| Crystal | Symmetry | Case | Theory | V/N [Å^3/atom] | experimental value |
|---|---|---|---|---|---|
| vanadium mononitride | P6₃mc, no. 186 | (0001) biaxial strain, ε = +1.5% | PET-MAD-S 1.6 (machine-learned potential) | 11 | unstrained VN (Fm-3m): volume 8.82 Å³/atom (293 K, diffraction) |
| Ti₂TaC₂Si | P6₃mc, no. 186 | (0001) biaxial strain, ε = +1.5% | MACE-MPA-0 (machine-learned potential) | 12 | - |